First-principles data

KFeCl4 [P21/c], spins alternating (010) planes; r2SCAN meta-GGA; magnetic moment: 0.00 μB/atom
orthorhombic MnFe$_2$Co$_4$Ni$_5$ [Pmmm, #47], at 4 GPa; DFT (PBE); magnetic moment: 1.31 μB/atom
trigonal Nd$_2$O$_2$Se [P$\bar{3}$m1, #164], ε$_{biax}$ = +1% in the (0001) plane; DFT (PBE); magnetic moment: 1.20 μB/atom
Eu4SrSe5 [C2/m]; PBE+U; magnetic moment: 2.80 μB/atom
hexagonal SbVSe$_4$ [P$\bar{6}$m2, #187], ε$_{biax}$ = +3% in the (11$\bar{2}$0) plane; PBE+D3(BJ); magnetic moment: 0.16 μB/atom
monoclinic Cr$_2$F$_5$ [C2/c, #15], uniaxial [010] strain of -2.25%; revPBE; magnetic moment: 1.00 μB/atom
orthorhombic Hf$_3$VCN$_3$ [Amm2, #38], +1.5% shear deformation between [010] and [001]; LAK; magnetic moment: 0.25 μB/atom
Co2NiCu2 [Imm2], +1% biaxial strain in the (010) plane; DFT (PBEsol); magnetic moment: 0.76 μB/atom
hexagonal Co$_4$InTl [P$\bar{6}$m2, #187], at 6 GPa; r2SCAN meta-GGA; magnetic moment: 1.01 μB/atom
tetragonal CeVO$_4$ [I4$_1$/amd, #141]; DFT (PBE); magnetic moment: 0.17 μB/atom
ScCrInC [P-6m2], on the lattice of ScNbInC; DFT (PBEsol); magnetic moment: 0.44 μB/atom
rhombohedral Ca$_2$LaFeO$_6$ [R$\bar{3}$, #148], ε$_{biax}$ = -1.2% in the (0001) plane; DFT (PBE); magnetic moment: 0.30 μB/atom
trigonal MnFeTe$_2$ [P$\bar{3}$m1, #164], under biaxial strain of +1% in the (0001) plane, other dimensions fixed; DFT (PBE); magnetic moment: 1.20 μB/atom
orthorhombic CdCoO$_2$ [Pmc2$_1$, #26]; DFT (PBEsol); magnetic moment: 0.77 μB/atom
α-SrMnO$_3$ [P6$_3$/mmc, #194], uniaxially strained by +2.4% along [1$\bar{1}$00], zero transverse strain; DFT (PBEsol) (remark: not the ground state); magnetic moment: 0.60 μB/atom
Zr3CrN4 [C2/m], at 10 GPa; HSE06 hybrid DFT; magnetic moment: 0.00 μB/atom
trigonal CrTiNbN$_3$ [P$\bar{3}$m1, #164], P$\bar{3}$m1 ordered phase, 33% dissimilar pairs; DFT (PBE); magnetic moment: 0.39 μB/atom
tetragonal Mn$_2$Sb [P4/nmm, #129], uniaxial [001] strain of +3%; DFT (PBEsol); magnetic moment: 0.00 μB/atom [experiment: unstrained Mn2Sb (P4/nmm): saturation moment per atom 0.633 μB]
hexagonal In$_2$Mn$_2$N$_3$Cl$_3$ [P$\bar{6}$m2, #187], at the lattice parameters of Y$_2$Mn$_2$N$_3$Cl$_3$; DFT (PBE); magnetic moment: 0.70 μB/atom
cubic Co$_2$AlO$_4$ [Fd$\bar{3}$m, #227]; DFT-LDA; magnetic moment: 0.99 μB/atom
trigonal RhCo [P3m1, #156], ε$_{biax}$ = -2.4% in the (0001) plane; DFT (PBEsol); magnetic moment: 0.85 μB/atom
cubic Cs$_2$NaFeF$_6$ [Fm$\bar{3}$m, #225]; HSE06 hybrid DFT; magnetic moment: 0.50 μB/atom
rhombohedral PtNi$_4$ [R$\bar{3}$m, #166], ε$_{biax}$ = -2% in the (0001) plane; rVV10; magnetic moment: 0.58 μB/atom
hexagonal CrWN$_2$ [P$\bar{6}$m2, #187], ε$_{biax}$ = -1% in the (0001) plane; DFT-LDA; magnetic moment: 0.00 μB/atom
orthorhombic FeCoNi [Imm2, #44], uniaxial [010] strain of +1.5%; DFT-LDA (remark: doubtful); magnetic moment: 1.36 μB/atom [experiment: unstrained Fe0.333Co0.333Ni0.333 (alloy, Fm-3m): saturation moment per atom 1.702 μB (5 K, SQUID magnetometry)]
orthorhombic FeCoPtNi [Pmmm, #47], under biaxial strain of +2% in the (001) plane, other dimensions fixed; DFT (PBEsol); magnetic moment: 1.40 μB/atom [experiment: unstrained Fe0.25Co0.25Ni0.25Pt0.25 (alloy, Fm-3m): saturation moment per atom 1.456 μB (50 K, isothermal magnetization curve)]
trigonal Cr$_3$NiAs$_4$ [P$\bar{3}$m1, #164]; DFT (PBEsol); magnetic moment: 0.77 μB/atom
tetragonal Mo$_2$RuCo [P4/mmm, #123], at the lattice parameters of Ta$_2$RuCo; optB86b-vdW; magnetic moment: 0.54 μB/atom
rhombohedral MnPSe$_3$ [R$\bar{3}$, #148], +4.5% shear deformation between [11$\bar{2}$0] and [1$\bar{1}$00]; DFT-LDA; magnetic moment: 0.00 μB/atom
rhombohedral Cr$_6$PAs$_5$ [R32, #155]; DFT (PBEsol); magnetic moment: 1.08 μB/atom
tetragonal Nb$_4$CrN$_5$ [I4/mmm, #139]; optB86b-vdW (remark: not the ground state); magnetic moment: 0.27 μB/atom
tetragonal NaFeRhF$_6$ [P4$_2$nm, #102]; PBE+U; magnetic moment: 0.44 μB/atom